DFT results

ZrCaN2 [I-42d]; hybrid DFT (HSE06); cell volume per atom: 16.7 Å³ per atom
Zn2SiO4-V [Imma], -3% biaxial strain in the (001) plane; PET-OMAD-S (machine-learned potential); cell volume per atom: 9.7 Å³ per atom; vs lab value: unstrained Zn2SiO4 (Imma): volume = 9.90 Å³/atom (diffraction)
Pb8AgCuAu2Ni4 [C2/m], pressurized to 2 GPa; MACE-MPA-0 (machine-learned potential); cell volume per atom: 21.6 Å³ per atom
CrFe5Al4 [P4/mmm]; DFT-PBEsol; cell volume per atom: 11.3 Å³ per atom
GaY3Se2 [Immm], pressurized to 3 GPa; DFT (r2SCAN); cell volume per atom: 23.7 Å³ per atom
Ag5Ca4Sr [P4/mmm]; PET-OMat-S (machine-learned potential); cell volume per atom: 26.7 Å³ per atom
Ba3SrTa2O9 [P63/m], at 6 GPa; MACE-MPA-0 (machine-learned potential); cell volume per atom: 16.1 Å³ per atom; vs lab value: Ba3SrTa2O9 (P63/m) at ambient pressure: volume = 16.35 Å³/atom (diffraction)
CsHI2 [I4/mcm], -1% strain applied along the [100] axis; DFT (r2SCAN); cell volume per atom: 42.8 Å³ per atom
NiOsY2Ge4 [Amm2]; SevenNet-0 (machine-learned potential) (remark: doubtful: it relaxed to a cell whose proportions differ from the given one's by over 8%); cell volume per atom: 18.8 Å³ per atom
In4AuPd7 [P-6m2]; DFT-PBEsol; cell volume per atom: 16.6 Å³ per atom
Zn5Ag [Cmmm], -2.25% strain applied along the [010] axis; DFT (r2SCAN); cell volume per atom: 14.6 Å³ per atom
chalcopyrite AlCuTe2, +1.6% strain applied along the [100] axis; DFT (r2SCAN); cell volume per atom: 27.5 Å³ per atom
ZnCo4Sc3 [R-3m]; DFT (r2SCAN); cell volume per atom: 13.9 Å³ per atom
MnFe2PdNi2 [Pmmm]; SevenNet-l3i5 (machine-learned potential) (remark: not the ground state); cell volume per atom: 12.3 Å³ per atom
Sc5SiTe4 [I4/m]; PET-OMAD-S (machine-learned potential); cell volume per atom: 23.5 Å³ per atom
NaKRbSb [P63mc]; DFT-PBEsol; cell volume per atom: 38.6 Å³ per atom
Sn3AgAu4Ca2 [P-4m2]; DFT (r2SCAN); cell volume per atom: 23.5 Å³ per atom
Co2Zr2HfSc2 [P1]; PET-OMat-S (machine-learned potential); cell volume per atom: 19.5 Å³ per atom
GaIn4P4As [I-4m2]; GFN1-xTB (tight binding); cell volume per atom: 25.8 Å³ per atom
Ba2ZnF6 [I4/mmm]; DFT-PBEsol; cell volume per atom: 14.8 Å³ per atom
Au4Zr [I4/m], +2% equibiaxial strain in (001); r²SCAN+SOC; cell volume per atom: 18.0 Å³ per atom
HgPbCs2Cl6 [Fm-3m], -1.2% strain applied along the [111] axis; DFT (r2SCAN); cell volume per atom: 33.0 Å³ per atom
AgNiNb6 [Pm-3]; DFT-PBEsol; cell volume per atom: 16.6 Å³ per atom
PbLa2MgO6 [R-3]; hybrid DFT (HSE06); cell volume per atom: 13.5 Å³ per atom
YRh2B2C [I4/mmm], at 20 GPa; r²SCAN+SOC; cell volume per atom: 11.3 Å³ per atom
Pt5Cr [Pm], +1.2% strain applied along the [010] axis; PET-OMat-S (machine-learned potential); cell volume per atom: 15.3 Å³ per atom
SnCdBr6 [R-3]; PET-OMAD-S (machine-learned potential); cell volume per atom: 29.1 Å³ per atom
TiRu4NiAl2 [R-3m]; DFT (r2SCAN); cell volume per atom: 13.2 Å³ per atom
Sr3BaS4 [P4/mmm]; DFT-PBEsol; cell volume per atom: 28.0 Å³ per atom
BiAuO2 [P21/m]; r²SCAN+D3(BJ); cell volume per atom: 17.2 Å³ per atom
USiO4 [I41/amd]; SevenNet-l3i5 (machine-learned potential); cell volume per atom: 12.9 Å³ per atom; vs lab value: volume = 12.77 Å³/atom (diffraction)
AlNi12Si3 [P4/mmm], +3% strain applied along the [001] axis; hybrid DFT (HSE06); cell volume per atom: 10.6 Å³ per atom